Sn7Si3 (Imm2), -1% biaxial strain in the (001) plane by DFT-PBEsol → lattice constant a 3.773 Å, lattice constant b 5.634 Å, lattice constant c 22.35 Å, density 6.397 g/cm³, mean distance to the nearest neighbour 2.749 Å, shortest distance from Sn to its first shell of neighbours 2.722 Å
rock-salt niobium nitride by WC → volume 10.5 Å³/atom [experiment: volume 10.50 Å³/atom (diffraction)]
SbSe₃ (P4/mmm, no. 123) by DFT-PBE → bulk modulus 55 GPa
alpha-tin selenide (Pnma, no. 62) by rev-vdW-DF2 (remark: doubtful: the k-points may have missed a band edge, or a crossing of bands) → hole mass (harmonic mean over directions) 0.274 m_e [experiment: hole mass 0.15 m_e (orthorhombic, distorted NaCl)]
TiPtSe4 (P2/m) by DFT (LDA) (remark: doubtful) → density of states within about 0.2 eV of the Fermi level 0.342 states/eV per atom
Zr2PtNiSn2 (R3m), -3% uniaxial strain along [1-100] by DFT-PBE → lattice constant c 21.97 Å, density 9.111 g/cm³, mean distance to the nearest neighbour 2.655 Å, shortest distance from Ni to its first shell of neighbours 2.639 Å, longest distance from Ni to its first shell of neighbours 2.713 Å, mean transverse strain 0.891 %
Cu₃AuO₈ (Amm2, no. 38) by DFT (LDA) (remark: doubtful: it relaxed to a cell whose proportions differ from the given one's by over 8%) → density of states within about 0.4 eV of the Fermi level 0.654 states/eV per atom
ScTlRb₂Cl₆ (Fm-3m, no. 225) by DFT-PBEsol → formation energy -1.89 eV/atom
LiCaInF6 (P-31c), on the lattice of LiCaGaF6 by DFT (LDA) → computed band gap 5.51 eV
Ga₃Ti₂ (P4/m, no. 83) by DFT-PBE → computed band gap 0.00 eV
cubic BaZrO3 (Pm-3m), +1.5% biaxial strain in the (001) plane by RPBE → volume 15.8 Å³/atom [experiment: unstrained BaZrO3 (Pm-3m): volume 14.73 Å³/atom (diffraction)]
AlInSb2 (P-4m2) by DFT-HSE06 → computed band gap 1.52 eV
scandium tantalate (P-4m2, no. 115) by rev-vdW-DF2 → hole mass (harmonic mean over directions) 1.232 m_e
Al₂GaPAs₂ (P3m1, no. 156), under 4.5 GPa by HSE06@PBE → computed band gap 1.87 eV
SnSi3Ge4 (Amm2), at 3 GPa by DFT-PBE → volume 22.9 Å³/atom
Sn5C4Ge (R3m), -0.75% biaxial strain in the (0001) plane by rev-vdW-DF2 → density of states within about 0.2 eV of the Fermi level 0.217 states/eV per atom, energy relative to the unstrained cell 0.554 meV/atom, mean in-plane stress, positive in tension -0.913 GPa
Ga₅YN₆ (P3m1, no. 156) by PET-MAD-S 1.6 (machine-learned potential) → formation energy -0.74 eV/atom
HgCd₄Se₅ (I-4m2, no. 119) by PBEsol+D3(BJ) → hole mass (harmonic mean over directions) 0.096 m_e, shear modulus (Hill average) 13.33 GPa, Young's modulus (Hill average) 37.10 GPa, elastic constant C11 79.68 GPa, elastic constant C12 39.89 GPa
PtTiSi (Pnma, no. 62) by DFT-PBEsol → longest distance from Ti to its first shell of neighbours 3.336 Å
scandium bismuthide (Fm-3m, no. 225), constrained to the ScSb lattice by PET-OMat-S (machine-learned potential) → bulk modulus 75 GPa
Ba₅P₄ (Pnma, no. 62), -0.8% [001] uniaxial strain by CHGNet 0.3.0+D3(BJ) (machine-learned potential) (remark: doubtful) → energy relative to the unstrained cell 0.193 meV/atom, uniaxial stress, positive in tension -0.186 GPa
Pb₂CGe (R3m, no. 160) by PET-OMat-S (machine-learned potential) → formation energy 0.98 eV/atom
GeTi₂C₂Sn (P3m1, no. 156) by DFT (LDA) → density 5.419 g/cm³, mean distance to the nearest neighbour 2.100 Å, lattice constant a 3.344 Å, lattice constant c 9.842 Å, mean distance from the Ti site to its first shell of neighbours 1.996 Å
GaInS₂, atomically thin sheet by MS2 (remark: doubtful) → electron affinity 4.31 eV